{"compound": "KLi₂Eu₂H₆", "space_group": "I4/mmm", "method": "r2SCAN", "mean atomic volume [A^3/atom]": 13.8}
{"compound": "LiV₂O₅", "space_group": "P1", "method": "r2SCAN+U", "mean atomic volume [A^3/atom]": 11.5, "lab value": "LiV2O5 (Cmcm): volume 12.53 Å³/atom (diffraction)"}
{"compound": "potassium magnesium carbonate", "space_group": "P6₃mc", "method": "r2SCAN+rVV10", "mean atomic volume [A^3/atom]": 12.2}
{"compound": "CsFeO₂", "space_group": "I4̄2d", "method": "PBE", "mean atomic volume [A^3/atom]": 18.7}